* Zn2HgTe3 (P3m1): HSE06 a-axis lattice constant 4.442 angstrom, lattice parameter c 10.91 angstrom, ρ 6.362 g cm⁻³, average nearest-neighbor distance 2.689 angstrom, minimum first-shell coordination distance d_min of Te 2.655 angstrom, first-shell Te bond distance (max.) 2.811 angstrom
* ZnPd2Mg2 (Immm): PET-OMat-S (machine-learned potential) frequency of the lowest Γ-point optical mode (negative values denote imaginary frequencies) 57.89 cm⁻¹
* HgCd2SeTe2 (Imm2): PBEsol (remark: without LO-TO splitting) highest optical phonon frequency at Γ 170 cm⁻¹
* MoAl (Cmmm): PBEsol (remark: without LO-TO splitting) highest optical phonon frequency at Γ 363 cm⁻¹
* In2Cu3Ni (P-3m1): HSE06 frequency of the lowest Γ-point optical mode (negative values denote imaginary frequencies) 72.27 cm⁻¹
* Cd3Te2Se (Cmc21): r2SCAN lattice thermal conductivity at 300 K, averaged over x, y and z 4.137 W m-1 K-1, average κ_L at 300 K (isotopically pure) 4.175 W m-1 K-1
* Sr2B2S5 (P1): DSH calculated VBM–CBM gap 4.84 eV
* MgTiZn6 (P4/mmm): PET-OMat-S (machine-learned potential) formation energy from the elements -0.11 eV per atom
* K6OTe2 (P-3m1): PBEsol (remark: doubtful: two programs disagree under PBEsol) frequency of the lowest Γ-point optical mode (negative values denote imaginary frequencies) 34.37 cm⁻¹
* ordered Ge0.25Si0.75 (P2/m): optB88-vdW V/N 21.2 Å^3/atom
* Mg3HgSeTe3 (Amm2): LDA V/N 31.4 Å^3/atom
* BiTaNa2O6 (R3): r2SCAN formation energy from the elements -2.04 eV per atom
* Y2BaO2 (I4/mmm): PBEsol V/N 27.9 Å^3/atom
* Mn2InGa2 (Cmmm): PBEsol (remark: not the ground state) mean density of states in a window of roughly ±0.2 eV centred on E_F 0.677 states/eV per atom, electron spin polarization in an energy window around E_F -33.59 %, G_H 34.31 GPa, VRH Young's modulus 90.61 GPa, max. atomic spin moment m_s 2.872 μB, Voigt-Reuss-Hill Poisson ratio ν_VRH 0.320
* Al4BAs3Sb2 (Cm), same cell size and shape as Ga4BAs3Sb2: vdW-DF-cx calculated lowest direct bandgap 0.807 eV
* CaSrNH (R3m): PBEsol G_H 34.39 GPa, VRH Young's modulus 83.66 GPa, elastic modulus C11 119.8 GPa, elastic modulus C12 31.16 GPa, elastic modulus C13 20.95 GPa
* CdSrBaAs2 (Cmc2_1): PBEsol transverse sound velocity v_t of the polycrystalline aggregate 2.147 km/s, Debye characteristic temperature from elastic data 229.8 K
* Sr2LaFeRu2O9 (P-3m1): r2SCAN formation energy from the elements -2.29 eV per atom
* AlB2N3 (Imm2): PET-OMAD-S (machine-learned potential) Debye characteristic temperature from elastic data 1310 K
* Al3InP3Sb (Amm2), same cell size and shape as GaAl3P3Sb: r2SCAN (remark: without LO-TO splitting) highest optical phonon frequency at Γ 427 cm⁻¹
* CdAu2GeTe4 (I-42m): LAK (remark: doubtful: it includes the strain energy of another functional's geometry) formation energy from the elements -0.20 eV per atom
* Zn2AuRu (Fm-3m), same cell size and shape as RuCuZn2: PBEsol intrinsic resistivity at 300 K 3.6 μΩ·cm
* cubic potassium tantalate, uniaxial [111] strain of +2%: LDA V/N 12.5 Å^3/atom; vs expt.: unstrained KTaO3 (Pm-3m): volume = 12.69 Å³/atom (298 K, diffraction)
* AlTi2N MAX phase: r2SCAN+SOC formation energy from the elements -1.30 eV per atom
* tetragonal silicon disulfide, (001) biaxial strain, ε = +0.8%: LDA E_strain 0.161 meV/atom, mean biaxial stress (tension positive) 0.151 GPa
* Au3VSe4 (P-43m): HSE06 V/N 27.8 Å^3/atom
* Co2W (Fd-3m): r2SCAN+rVV10 calculated VBM–CBM gap 0.00 eV
* SnCd4Se5 (I4/mmm): PBEsol (remark: without LO-TO splitting) highest optical phonon frequency at Γ 165 cm⁻¹
* cubic perovskite CsHgF3 (Pm-3m), -3.6% biaxial strain in the (111) plane, other dimensions held: PBEsol E_strain 23.94 meV/atom, mean biaxial stress (tension positive) -5.473 GPa
* LaMoNAs (P4/nmm): HSE06 mean density of states in a window of roughly ±0.2 eV centred on E_F 0.450 states/eV per atom
* Al4PdSi (R-3m): PET-OMat-S (machine-learned potential) formation energy from the elements -0.31 eV per atom
* PbCd2S3 (Imm2): MACE-MPA-0 (machine-learned potential) frequency of the lowest Γ-point optical mode (negative values denote imaginary frequencies) 25.62 cm⁻¹